DFT results

Within DFT-PBEsol, AlPd3 [I4/mmm] is found to have a V/N of 14.3 Å3/atom.
Within PET-MAD-S 1.6 (machine-learned potential), Nb4GaC3 [P63/mmc] (+1.6% biaxial strain in the (0001) plane) is found to have a V/N of 13.2 Å3/atom.
Within DFT-r2SCAN, RuCaSr2O6 [I4/m] (ε_biax = -1.6% in the (001) plane) is found to have a V/N of 13.3 Å3/atom.
Within DFT-PBEsol, In3GaAs3Bi [P4/mmm] is found to have a V/N of 23.9 Å3/atom.
Within MACE-MPA-0 (machine-learned potential), InTi8 [I4/mmm] is found to have a V/N of 17.8 Å3/atom.
Within rev-vdW-DF2, Mo3TiS6Te2 [P3m1] (ε_biax = -1.6% in the (0001) plane) is found to have a V/N of 19.2 Å3/atom.
Ag2GeSiTe4 [Fmm2] ([001] axis strained uniaxially by -2%) was studied in DFT-PBEsol, where its V/N equals 29.4 Å3/atom.
PtW8 [I4/mmm] was studied in DFT-r2SCAN, where its V/N equals 15.9 Å3/atom.
InCu3AuAg [P3m1] was studied in HSEsol, where its V/N equals 14.7 Å3/atom.
Mo4CrAlN2 [P-6m2] was studied in DFT-PBEsol, where its V/N equals 12.3 Å3/atom.
Ta2HfSiC4 [P3m1] was studied in DFT-HSE06, where its V/N equals 13.5 Å3/atom.
SnSi2O6 [C222] was studied in DFT-PBEsol, where its V/N equals 16.3 Å3/atom.
Within DFT-PBEsol, Ni4Pd2FeMn [Pmm2] is found to have a V/N of 11.9 Å3/atom.
Within DFT-r2SCAN, Li3AsS3Te [R3m] is found to have a V/N of 29.1 Å3/atom.
Al3CuRh2 [P4/mmm] was studied in DFT-PBEsol, where its V/N equals 13.1 Å3/atom.
Within DFT-r2SCAN, LiNaRb4B2P4 [Cm] is found to have a V/N of 28.1 Å3/atom.
IrLaMgGe2 [F222] (atomic ordering with F222 symmetry) was studied in MACE-MPA-0 (machine-learned potential), where its V/N equals 20.0 Å3/atom.
Within DFT-PBEsol, Sn4Se3Te [Cmmm] (ε_biax = +1.2% in the (010) plane) is found to have a V/N of 28.1 Å3/atom.
Within r2SCAN+SOC, In2La2ZnMg [Immm] is found to have a V/N of 27.6 Å3/atom.
Within DFT-PBEsol, La3Ru2Ge3 [C2/m] is found to have a V/N of 22.5 Å3/atom.
U4Te3O4 [I4/mmm] ([001] axis strained uniaxially by +4.5%) was studied in MACE-MPA-0 (machine-learned potential), where its V/N equals 20.9 Å3/atom.
Within PET-OMat-S (machine-learned potential), GaIn6N7 [R3] ([1-100] axis strained uniaxially by -1.2%) is found to have a V/N of 15.3 Å3/atom.
Within DFT-PBEsol, MnWCaP2 [I-4m2] is found to have a V/N of 16.2 Å3/atom.
Within DFT-PBEsol, TiZrN2 [C2/m] is found to have a V/N of 10.6 Å3/atom.
RuNi3Cu2 [P3m1] was studied in PET-OMat-S (machine-learned potential), where its V/N equals 11.8 Å3/atom.
WAs [I41md] was studied in HISS+SOC, where its V/N equals 15.8 Å3/atom.
Measurements on TlSbSe2 (Cmmm) find a volume of 28.21 Å³/atom (diffraction). TlSbSe2 [R-3m] was studied in DFT-r2SCAN, where its V/N equals 28.8 Å3/atom.
NbVO4 [Pmc21] was studied in HSEsol, where its V/N equals 12.0 Å3/atom.
Al2W2O7 [C2/m] (at 2.5 GPa) was studied in DFT-r2SCAN, where its V/N equals 10.9 Å3/atom.
Co3Pt2Mn [C2/m] was studied in DFT-r2SCAN (remark: doubtful), where its V/N equals 13.3 Å3/atom.
As measured, SnO2 (P42/mnm) has a volume of 11.92 Å³/atom (diffraction). pyrite-type tin dioxide [Pa-3] was studied in rigid-ion Morse (force field), where its V/N equals 11.1 Å3/atom.
ditantalum silicide [I4/mcm] ([100] axis strained uniaxially by +1.6%) was studied in PET-MAD-S 1.6 (machine-learned potential), where its V/N equals 16.1 Å3/atom.